DFT results

[PW91] MoSeTe3W, isolated sheet: computed energy gap = 1.29 eV
[WC] Cu3InO2 (R-3m), (0001) facet, 6.5 Å film: computed energy gap = 1.04 eV
[HSE06@PBE] zinc-blende CdS, (110) facet, 8.4 Å film: computed energy gap = 2.53 eV; vs experiment: bulk CdS (sphalerite, F-43m): band gap = 2.4 eV
[PBEsol] AgCu (P4/nmm), (110) facet, 5.9 Å film: computed energy gap = 0.00 eV
[LDA] cubic K3Sb, (110) facet, 11.6 Å film (remark: doubtful: the cells may differ in a second way, such as a distortion that only some of them made, so their differences needn't come from the stated change): computed energy gap = 0.42 eV; vs experiment: K3Sb (cubic, Fm-3m): band gap = 1.4 eV (p-type photocathode)
[PBE+D3(BJ)] 4H-S2Sn, isolated sheet, 1 layer: computed energy gap = 1.59 eV; vs experiment: bulk S2Sn (4-layer polytype, P63mc): band gap = 2.22 eV (optical absorption)
[HSE06+D3(BJ)] rutile F2Mg, (001) facet, 4.6 Å film: computed energy gap = 7.59 eV; vs experiment: bulk F2Mg (P42/mnm): band gap = 12.0 eV
[HSE06@PBE] AsPS3 (P21/c), isolated sheet, 2 layers: computed energy gap = 2.72 eV
[PBE] Li5Mg (P-62m), (10-10) facet, 4.6 Å film: computed energy gap = 0.00 eV
[HSE06@PBE] Al2As2InP (I-4m2), (100) facet, 4.1 Å film: computed energy gap = 2.23 eV
[HSE06@PBE] beta-NaFeO2-type InLiSe2, (010) facet, 8.4 Å film: computed energy gap = 2.79 eV; vs experiment: bulk InLiSe2 (orthorhombic, Pna21): band gap = 2.86 eV (direct)
[r2SCAN] MnP-type IrSi (Pnma), (001) facet, 12.5 Å film: computed energy gap = 0.00 eV
[HSE06@PBE] NbO4Y (I-4m2): computed energy gap = 3.84 eV; vs experiment: NbO4Y (C2/c): band gap = 4.4 eV (transmittance)
[HSE06+D3(BJ)] In2PSb (P3m1), (11-20) facet, 6.7 Å film: computed energy gap = 1.30 eV
[revPBE+D3(BJ)] HLaS (P4/nmm), (100) facet, 4.1 Å film: computed energy gap = 2.50 eV
[PBEsol] chalcopyrite BeP2Sn, (110) facet, 5.7 Å film: computed energy gap = 0.16 eV